Simulation summary

[revPBE] LaYLu2O6 (Pm), +2% uniaxial deformation along [100]: calculated band gap = 3.61 eV
[MACE-MPA-0 (machine-learned potential)] monoclinic disilver telluride, biaxial ε_∥ = -3%, (010) plane: volume = 22.9 Å³/atom; vs experiment: unstrained Ag2Te (P21/c): volume 22.61 Å³/atom (diffraction)
[PBEsol] LaTiAl2O6 (P4/nbm): enthalpy of formation = -2.95 eV per atom
[mBJ] defect chalcopyrite CdGa2Se4 (I-4), +4.5% biaxial strain in the (001) plane: calculated minimum direct band gap = 2.298 eV; vs experiment: unstrained CdGa2Se4 (I-4): smallest direct gap 2.43 eV (direct, optical absorption)
[PBE] TlGaBiI (P63mc) (remark: doubtful): mean density of states in a window of roughly ±0.2 eV centred on E_F = 0.189 states/eV per atom
[PBEsol] LaYAlScO6 (R3): electron band mass = 0.63 m_e
[PBE+D3(BJ)] Bi3SbSe6 (R-3m): lowest Γ-point phonon frequency excluding acoustic modes (imaginary reported as negative) = 41.38 cm^-1
[PBE] SnSiO4 (P21), +1.6% biaxial strain in the (100) plane, other dimensions held: mean nearest-neighbor separation = 1.745 angstrom, shortest bond length from Si to its first coordination sphere = 1.630 angstrom, distance from Si to its farthest first-shell neighbor = 1.641 angstrom